compound & symmetry & system & method & work function [eV] & measured \\
\hline
LaNiGe$_{2}$ (001) surface & Cmcm, #63 & spin polarisation off & r2SCAN & 3.82 & - \\
ReOs (001) surface & Pmma, #51 & - & PBE & 4.90 & - \\
YHfPt2 & Pmmn & (001) surface & r2SCAN+rVV10 & 3.19 & - \\
HfNi$_{2}$Si$_{2}$ (103) surface & I4/mmm, #139 & spin polarisation off & r2SCAN & 4.50 & - \\
tetragonal hafnium(II) hydride (112) surface & - & - & r2SCAN & 3.27 & - \\
half-Heusler LuAuPb (100) surface & - & - & r2SCAN+rVV10 & 3.80 & - \\
Y$_{2}$NiPt (111) surface & Fm-3m, #225 & spin polarisation off & r2SCAN & 3.00 & - \\
CaAg$_{2}$ (121) surface & Imma, #74 & - & r2SCAN & 3.30 & - \\
Li2Ac3Rh7 & P63/mmc & (10-12) surface & r2SCAN & 3.00 & - \\
CeRhSb (10-12) surface & P6$_{3}$/mmc, #194 & - & r2SCAN+rVV10 & 3.63 & - \\
Ba$_{2}$Pt$_{2}$Cd (010) surface & Immm, #71 & - & PBE & 2.90 & - \\
Ba$_{2}$IrAu (110) surface & Fm-3m, #225 & - & PBE & 2.79 & - \\
Ir$_{2}$Si (013) surface & Pnma, #62 & - & r2SCAN & 5.21 & - \\
PdTlPb (010) surface & Fmmm, #69 & - & r2SCAN & 3.99 & - \\
Ti9Mo2Re6Cd2 & I4/mmm & (001) surface & r2SCAN+rVV10 & 3.94 & - \\
Y$_{2}$RuPd (110) surface & Fm-3m, #225 & - & r2SCAN+rVV10 & 3.65 & - \\
LaPdGe$_{2}$ (110) surface & Cmcm, #63 & - & r2SCAN & 3.09 & - \\
L21 Au$_{2}$ZrIn (110) surface & - & - & r2SCAN+rVV10 & 4.63 & - \\
Ta$_{4}$N$_{5}$ (130) surface & I4/m, #87 & - & PBE & 3.25 & - \\
YRhSi (101) surface & Pnma, #62 & - & r2SCAN+rVV10 & 2.97 & - \\
C15 ZrMo$_{2}$ (111) surface & Fd-3m, #227 & - & PBE & 3.17 & - \\
BaSrCu$_{4}$ (10-12) surface & P6/mmm, #191 & - & r2SCAN & 2.81 & - \\
Mo & Im-3m & (110) surface & PBE & 4.54 & work function 4.95 eV ((110) face) \\
BaPtGe (210) surface & P2$_{1}$3, #198 & - & r2SCAN+rVV10 & 3.17 & - \\